KSbI4 in C2/m, +1.5% biaxial strain in the (100) plane, other dimensions held / evGW0@r²SCAN / theoretical minimum direct energy gap: 2.959 eV
Mg2Al2FeS6 in C2/m / PBEsol / density of electronic states g(E) within roughly 0.4 eV on either side of the Fermi level: 0.363 states/eV per atom / spin polarization near E_F: -77.24 % / maximum atom-resolved spin moment: 3.305 Bohr magnetons
Ir6CrSc in #123 / r2SCAN / density of electronic states g(E) within roughly 0.2 eV on either side of the Fermi level: 0.620 states/eV per atom
Sn2Cu2AgAu2 in #12, in the Au2AgCu2Ga2 lattice / LDA / theoretical band gap: 0.00 eV
BiMgSeS in #160 / mBEEF / mean atomic volume: 23.1 A^3/atom
Ga2InBAs4 in #115 / MS1 / formation energy from the elements: -0.09 eV per atom
TaSrSb2 in #166 / revTPSS / density of electronic states g(E) within roughly 0.2 eV on either side of the Fermi level: 0.716 states/eV per atom / avg. Fermi velocity v_F: 3.302 10⁵ m/s
SnZnCl6 in #148, +3% equibiaxial strain in (0001) / HSE06 / mean atomic volume: 24.6 A^3/atom
HfNi7 in P-6m2 / r2SCAN / density of electronic states g(E) within roughly 0.2 eV on either side of the Fermi level: 1.317 states/eV per atom / spin polarization near E_F: -72.95 % / maximum atom-resolved spin moment: 0.733 Bohr magnetons
NiGe2 in Fm-3m / LDA / formation energy from the elements: -0.23 eV per atom
Zn2RuTi3 in #123, +3% strain along [001], no Poisson relaxation / r2SCAN / density of electronic states g(E) within roughly 0.2 eV on either side of the Fermi level: 0.451 states/eV per atom / E_strained − E_unstrained: 6.405 meV/atom / tension-positive uniaxial stress: 4.916 GPa
AgCo3Ti8 in #123 / PET-OMat-S (machine-learned potential) / C44: 65.61 GPa / VRH Poisson's ratio: 0.302 / polycrystalline longitudinal sound velocity: 5.839 km/s / S-wave velocity of the polycrystalline material: 3.108 km/s / Debye temperature Θ_D from the average sound velocity: 418.6 K
In4AlN3As2 in Cm, -2% uniaxial strain along [010] / HSE06 / theoretical band gap: 0.00 eV
NiPt6Fe in #123, +3% equibiaxial strain in (001) / PBEsol / mean atomic volume: 14.4 A^3/atom
InAuAgBa2 in #47 / PET-MAD-S 1.6 (machine-learned potential) / mean atomic volume: 31.3 A^3/atom
tetragonal perovskite strontium tin oxide, at 3 gigapascals / MACE-MPA-0 (machine-learned potential) / mean atomic volume: 13.4 A^3/atom; vs measured: SrSnO3 (Pnma) at ambient pressure: volume = 13.07 Å³/atom (diffraction)
Fe2Sr2NaN3 in #15, under uniaxial strain of -4.5% in the [100] direction / r2SCAN / maximum atom-resolved spin moment: 2.698 Bohr magnetons / E_strained − E_unstrained: 5.681 meV/atom / tension-positive uniaxial stress: -2.319 GPa
VTaN in #129 / LDA / density of electronic states g(E) within roughly 0.2 eV on either side of the Fermi level: 0.476 states/eV per atom
Sn2Pb2ZnTe5 in #160 / SevenNet-0 (machine-learned potential) / lowest Γ-point phonon frequency excluding acoustic modes (imaginary reported as negative): -34.59 cm^-1
Hg6SSe2Te3 in Pmm2, on the lattice of Cd6SSe2Te3 / PBEsol / incompressibility: 52 GPa
ordered In0.5Ga1.5NAs in #160 / SevenNet-0 (machine-learned potential) / mean atomic volume: 18.7 A^3/atom
ordered Al0.75In0.25SF in #156 / SevenNet-0+D3(BJ) (machine-learned potential) / VRH shear modulus G: 11.23 GPa / E_Hill: 29.57 GPa / C11: 63.64 GPa / C12: 27.82 GPa / C13: 11.39 GPa / C33: 32.92 GPa
HgSn2Pb3S6 in #12 / vdW-DF2 / CBM effective mass: 0.24 mₑ
Mg4Nb2O9 in P-3c1 / r2SCAN / theoretical minimum direct energy gap: 4.135 eV
WRb4O5 in #79 / HSE06 / ρ: 4.854 g/cm^3 / ⟨d_NN⟩: 2.213 Å / unit-cell parameter a: 8.424 Å / cell length c: 5.840 Å / Rb-site bond length averaged over the 5 nearest neighbours: 2.873 Å
ZnSiP2 in Aem2, on the lattice of ZnGeP2 / HSE06 / theoretical minimum direct energy gap: 1.039 eV; vs measured: unstrained ZnSiP2 (chalcopyrite, I-42d): smallest direct gap = 2.96 eV (298 K, at Gamma)
Pb2SrAs2 in #164 / PBE0 / theoretical minimum direct energy gap: 1.488 eV
WTa3CN2 in #44 / PBEsol / reflectance R at λ = 589 nm: 58.10 % / n(589 nm): 3.639 / n(193 nm): 2.013
BaLa2FeO6 in R-3 / MACE-MPA-0 (machine-learned potential) / mean atomic volume: 16.8 A^3/atom
SrLa2SnO6 in R-3, on the lattice of CaLa2SnO6 / WC / CBM effective mass: 0.54 mₑ
C8H14O4 in #1, under biaxial strain of +1% in the (010) plane, other dimensions fixed / rVV10 / ⟨d_NN⟩: 1.104 Å / shortest bond length from C to its first coordination sphere: 1.098 Å / distance from carbon to the furthest atom in its first coordination sphere: 1.543 Å
ordered Ba0.5Ca1.5SnSb2 in #5 / mBEEF / theoretical band gap: 0.00 eV